Simulation summary

rhombohedral Ga₇P₂N₄Sb (R3m)
functional: r2SCAN+rVV10
calculated energy band gap: 0.00 eV

VTaNb (I4mm)
functional: r²SCAN
calculated energy band gap: 0.00 eV

tetragonal YC2 (I4/mmm), +2% biaxial strain in the (001) plane
functional: HISS
calculated energy band gap: 0.00 eV
experiment: unstrained YC2 (I4/mmm): band gap 0 eV (a metal, no gap)

Mg2AuNi (P4/mmm)
functional: HSE
calculated energy band gap: 0.00 eV

cubic TiNbMoCu (F4̄3m), biaxial ε_∥ = -0.5%, (001) plane
functional: r²SCAN
calculated energy band gap: 0.00 eV

tetragonal BeO (P4₂/mnm), biaxial ε_∥ = +2%, (110) plane
functional: GGA-PBEsol
calculated energy band gap: 6.75 eV
experiment: unstrained BeO (wurtzite, P63mc): band gap 10.6 eV

Y6Pb3O2 (I4/mmm)
functional: GGA-PBEsol
calculated energy band gap: 0.00 eV

rhombohedral Sc₂ZnHfO₆ (R3)
functional: GGA-PBEsol
calculated energy band gap: 4.21 eV

LaEuPo2 (P4/mmm), +2.25% shear strain between [001] and [100]
functional: TM
calculated energy band gap: 0.00 eV

cubic AgCu₄Sn (F4̄3m)
functional: optB86b-vdW
calculated energy band gap: 0.00 eV

monoclinic Cs₃RbCu₂P₂ (Pm)
functional: HSE
calculated energy band gap: 1.58 eV

Rb2TlKH4 (Cmmm)
functional: revPBE0
calculated energy band gap: 2.98 eV

monoclinic Rb₄H₂O₂BrCl (Pm)
functional: r2SCAN+D3(BJ)-ATM
calculated energy band gap: 4.15 eV

tetragonal Ag₃Cu (I4/mmm), with the lattice vectors of Pd₃Cu
functional: MGGAC
calculated energy band gap: 0.00 eV

monoclinic Pb₃Zn₂STe₄ (Cm)
functional: DFT-LDA
calculated energy band gap: 0.74 eV

4H-ZnS
functional: evGW@r2SCAN
calculated energy band gap: 4.09 eV
experiment: band gap 3.85 eV (4H)

triclinic CsYIn₂I₄Br₂ (P1)
functional: r2SCAN0
calculated energy band gap: 3.85 eV

rocksalt PbSe
functional: DD-r2SCANH+SOC
calculated energy band gap: 0.16 eV
experiment: band gap 0.27 eV (powder, diffuse reflectance)

trigonal K₂PbSnSb₂ (P3m1), with the lattice vectors of K₂PbSnAs₂
functional: HSE12s
calculated energy band gap: 0.75 eV

cubic Sr₃ZnO (Pm3̄m)
functional: LDA (VWN)
calculated energy band gap: 0.00 eV

tetragonal TiCu₃Ga₄ (P4/mmm)
functional: r²SCAN
calculated energy band gap: 0.00 eV

orthorhombic ordered Sc₀.₂₅Al₀.₇₅N (Amm2), uniaxial strain ∥ [010]: -2.4%, transverse dimensions constant
functional: DD-r2SCANH
calculated energy band gap: 4.66 eV

hexagonal Ga₂Sb (P6₃/mmc), uniaxial strain ∥ [0001]: +1.2%
functional: HSE
calculated energy band gap: 0.00 eV

rhombohedral Ni₃Sn₂Pb (R32)
functional: HSE12
calculated energy band gap: 0.00 eV

Ta2Rh (I4/mcm), on the lattice of Ta2Co
functional: SCAN
calculated energy band gap: 0.00 eV

MgScNi (Cmcm)
functional: HSE
calculated energy band gap: 0.00 eV

Cd2Zn2S3Se (Pmm2)
functional: DD-RSH-CAM
calculated energy band gap: 2.78 eV

trigonal La₂SSeH₂ (P3̄m1)
functional: HSE
calculated energy band gap: 2.92 eV

orthorhombic HfV₃C₄ (Pmm2)
functional: v2-sregTM
calculated energy band gap: 0.00 eV

cubic ZnTe (F4̄3m), uniaxial strain ∥ [001]: +2.4%, transverse dimensions constant
functional: r²SCAN
calculated energy band gap: 1.64 eV
experiment: unstrained ZnTe (cubic, F-43m): band gap 2.28 eV (300 K, direct)

hexagonal RbLuO₂ (P6₃/mmc)
functional: HSE
calculated energy band gap: 5.17 eV

trigonal ZrTiMoN₃ (P312)
functional: HSE
calculated energy band gap: 0.00 eV